At the r²SCAN level, Sc3AlN4 in R-3m shows a B0 of 224 GPa. At the GGA-PBEsol level, ZrW in Cmmm (on the lattice of ZrTa) shows a B0 of 132 GPa. At the GFN1-xTB (tight binding) level, tetragonal B4SbAs2P in P-42m shows a B0 of 146 GPa. At the GFN1-xTB (tight binding) level, trigonal Bi6Te5Se in P3m1 shows a B0 of 73 GPa. According to PET-MAD-S 1.6 (machine-learned potential), Cd6SeTe5 in P-3m1 has a B0 of 51 GPa. At the LDA level, NiCuAl2 in P4/mmm shows a B0 of 165 GPa. According to PET-OMAD-S+D3(BJ) (machine-learned potential), monoclinic indium monotelluride (InTe) in C2/m (remark: doubtful: it relaxed to a cell whose proportions differ from the given one's by over 8%) has a B0 of 53 GPa. Measurements on InTe (I4/mcm) find a bulk modulus of 28.7 GPa (high-pressure diffraction). According to GGA-PBEsol, cubic RuCoGa2 in Fm-3m has a B0 of 214 GPa.